{"compound": "C2P2TiV3", "space_group": "P3m1, no. 156", "method": "DFT-HSE06", "calculated band gap [eV]": 0.00}
{"compound": "Cd2P2Ra(11-20) surface", "space_group": "P-3m1, no. 164", "system": "film 6.6 angstroms in thickness", "method": "DFT-PBEsol", "calculated band gap [eV]": 0.38}
{"compound": "Rh2Y2Zn(100) surface", "space_group": "Immm, no. 71", "system": "film 10.2 angstroms in thickness", "method": "DFT-PBEsol", "calculated band gap [eV]": 0.00}
{"compound": "GaLa2Ni2(010) surface", "space_group": "C2/c, no. 15", "system": "film 5.5 angstroms in thickness", "method": "DFT-r2SCAN", "calculated band gap [eV]": 0.00}
{"compound": "PtSeSn(100) surface", "space_group": "Pca2_1, no. 29", "system": "film 12.5 angstroms in thickness", "method": "DFT-r2SCAN", "remark": "doubtful: so small a gap may close between the k-points", "calculated band gap [eV]": 0.04}
{"compound": "CoAuCu4Sn6", "space_group": "C2/m", "system": "(100) surface, 12.5 Å film", "method": "HSE12", "calculated band gap [eV]": 0.00}
{"compound": "CdS4Zn3", "space_group": "Pm, no. 6", "method": "DFT-HSE06", "calculated band gap [eV]": 2.89, "observed": "Cd0.25Zn0.75S (alloy, P63mc): band gap = 3.2 eV (film, optical absorption)"}
{"compound": "Au4I8InK2Tl", "space_group": "P222, no. 16", "method": "HSEsol", "calculated band gap [eV]": 3.36}